PtRhRu$_{2}$ (space group P4mm) by DFT-PBE → density of states within about 0.2 eV of the Fermi level 1.141 states/eV per atom, mean Fermi velocity 4.657 10⁵ m/s, Drude plasma energy (mean over directions) 7.898 eV, Drude plasma energy (in the basal plane) 8.457 eV, Drude plasma energy (along c) 6.639 eV, resistivity times mean free path, ρλ (mean over directions) 4.593 10⁻¹⁶ Ω m²
TaVGe (space group P3m1) by DFT (LDA) → density of states within about 0.2 eV of the Fermi level 0.677 states/eV per atom, mean Fermi velocity 3.409 10⁵ m/s
AlV$_{2}$C MAX phase (space group P6$_{3}$/mmc) by DFT (r2SCAN) → density of states within about 0.2 eV of the Fermi level 0.543 states/eV per atom
bcc Rb, pressurized to 6 GPa by DFT-PBE → density of states within about 0.2 eV of the Fermi level 0.860 states/eV per atom, mean Fermi velocity 6.007 10⁵ m/s, Drude plasma energy (mean over directions) 4.327 eV, resistivity times mean free path, ρλ (mean over directions) 16.64 10⁻¹⁶ Ω m²; vs measured: Rb (Im-3m) at ambient pressure: plasma energy 3.65 eV (from optical plasma edge, core polarisation neglected)
Ta (space group Im-3m), at 12 GPa by WC → density of states within about 0.2 eV of the Fermi level 1.240 states/eV per atom, mean Fermi velocity 6.508 10⁵ m/s
Pt (space group Fm$\bar{3}$m), pressurized to 5 GPa by DFT (LDA) → density of states within about 0.2 eV of the Fermi level 1.696 states/eV per atom, mean Fermi velocity 4.514 10⁵ m/s
CsCl-type RuTi, (110) plane strained biaxially by +1% by DFT (LDA) → density of states within about 0.2 eV of the Fermi level 0.265 states/eV per atom, mean Fermi velocity 7.195 10⁵ m/s, Drude plasma energy (mean over directions) 4.973 eV, resistivity times mean free path, ρλ (mean over directions) 14.31 10⁻¹⁶ Ω m²
B2 MgY (space group Pm-3m) by AM05 → density of states within about 0.2 eV of the Fermi level 1.264 states/eV per atom, mean Fermi velocity 3.060 10⁵ m/s, Drude plasma energy (mean over directions) 3.847 eV, resistivity times mean free path, ρλ (mean over directions) 11.14 10⁻¹⁶ Ω m²
bcc Nb, (001) plane strained biaxially by -1.5% by optB86b-vdW → density of states within about 0.2 eV of the Fermi level 1.477 states/eV per atom, mean Fermi velocity 5.685 10⁵ m/s, Drude plasma energy (mean over directions) 9.500 eV, Drude plasma energy (in the basal plane) 9.581 eV, Drude plasma energy (along c) 9.336 eV, resistivity times mean free path, ρλ (mean over directions) 3.781 10⁻¹⁶ Ω m²; vs measured: unstrained Nb (Im-3m): plasma energy 7.21 eV (from infrared Drude fit, optical), plasma energy 7.91 eV (from infrared Drude fit, optical), product of resistivity and mean free path 3.7 10⁻¹⁶ Ω m² (the empirical constant of Goodman and Kuhn)
L12 YPd3 (space group Pm-3m) by DFT (LDA) → density of states within about 0.2 eV of the Fermi level 0.563 states/eV per atom, mean Fermi velocity 4.164 10⁵ m/s, shear modulus (Hill average) 66.02 GPa, Young's modulus (Hill average) 174.4 GPa, elastic constant C11 222.5 GPa, elastic constant C12 132.4 GPa
bct Sn (space group I4/mmm) by DFT-PBE → density of states within about 0.2 eV of the Fermi level 0.549 states/eV per atom, mean Fermi velocity 14.85 10⁵ m/s
CsCl-type IrAl by DFT (LDA) (remark: doubtful) → density of states within about 0.2 eV of the Fermi level 0.245 states/eV per atom, mean Fermi velocity 3.644 10⁵ m/s
ScC$_{2}$ (space group P6/mmm), fixed ScB$_{2}$ cell by DFT-PBE → density of states within about 0.2 eV of the Fermi level 0.508 states/eV per atom, mean Fermi velocity 5.824 10⁵ m/s
fcc Ir (space group Fm$\bar{3}$m), uniaxially strained by +3.6% along [001], zero transverse strain by DFT-PBEsol → density of states within about 0.2 eV of the Fermi level 0.958 states/eV per atom, mean Fermi velocity 7.627 10⁵ m/s, Drude plasma energy (mean over directions) 10.33 eV, Drude plasma energy (in the basal plane) 10.27 eV, Drude plasma energy (along c) 10.46 eV, resistivity times mean free path, ρλ (mean over directions) 3.774 10⁻¹⁶ Ω m²; vs measured: Ir (Fm-3m): product of resistivity and mean free path 3.8 10⁻¹⁶ Ω m² (film, 295 K, by Fuchs' model, Fuchs-Sondheimer fit of resistivity against thickness)
MgLa (space group Pm$\bar{3}$m), fixed LaZn cell by WC → density of states within about 0.2 eV of the Fermi level 0.847 states/eV per atom, mean Fermi velocity 4.711 10⁵ m/s
B2 AlCo (space group Pm$\bar{3}$m), pressurized to 5 GPa by WC → density of states within about 0.2 eV of the Fermi level 0.398 states/eV per atom, mean Fermi velocity 3.305 10⁵ m/s, Drude plasma energy (mean over directions) 4.083 eV, resistivity times mean free path, ρλ (mean over directions) 17.00 10⁻¹⁶ Ω m²
CuRuNb$_{2}$ (space group I4/mmm) by WC → density of states within about 0.2 eV of the Fermi level 0.766 states/eV per atom, mean Fermi velocity 4.533 10⁵ m/s
fluorite-type SnO2 (space group Fm-3m) by rev-vdW-DF2 → density of states within about 0.2 eV of the Fermi level 0.196 states/eV per atom, mean Fermi velocity 1.638 10⁵ m/s, energy relative to the rutile structure 228.2 meV/atom
B1 LaS, pressurized to 1 GPa by PBE+D3 → density of states within about 0.2 eV of the Fermi level 0.550 states/eV per atom, mean Fermi velocity 7.185 10⁵ m/s, Drude plasma energy (mean over directions) 5.864 eV, resistivity times mean free path, ρλ (mean over directions) 10.97 10⁻¹⁶ Ω m²
fluorite-type NiSi$_{2}$, strained +4.5% in shear between [001] and [110] by DFT (r2SCAN) → density of states within about 0.2 eV of the Fermi level 0.280 states/eV per atom, mean Fermi velocity 6.312 10⁵ m/s, Drude plasma energy (mean over directions) 5.404 eV, resistivity times mean free path, ρλ (mean over directions) 13.35 10⁻¹⁶ Ω m², energy relative to the unstrained cell 8.215 meV/atom, shear stress 4.245 GPa; vs measured: unstrained NiSi2 (Fm-3m): plasma energy 4.6 eV (Drude fit to optical constants)
Cu$_{2}$La (space group P6/mmm), +1.6% axial strain in the [0001] direction by DFT (r2SCAN) → density of states within about 0.2 eV of the Fermi level 0.589 states/eV per atom, mean Fermi velocity 5.639 10⁵ m/s, Drude plasma energy (mean over directions) 5.226 eV, Drude plasma energy (in the basal plane) 5.612 eV, Drude plasma energy (along c) 4.352 eV, resistivity times mean free path, ρλ (mean over directions) 11.40 10⁻¹⁶ Ω m²
L21 SnNi$_{2}$Zr by DFT-PBEsol → density of states within about 0.2 eV of the Fermi level 0.574 states/eV per atom, mean Fermi velocity 3.774 10⁵ m/s, shear modulus (Hill average) 52.93 GPa, Young's modulus (Hill average) 143.5 GPa, elastic constant C11 206.1 GPa, elastic constant C12 144.6 GPa
RhCu (space group P$\bar{3}$m1), fixed RuRh cell by WC+SOC → density of states within about 0.2 eV of the Fermi level 1.180 states/eV per atom, mean Fermi velocity 3.098 10⁵ m/s
hcp Sc (space group P6$_{3}$/mmc) by DFT (r2SCAN) → density of states within about 0.2 eV of the Fermi level 1.808 states/eV per atom, mean Fermi velocity 2.527 10⁵ m/s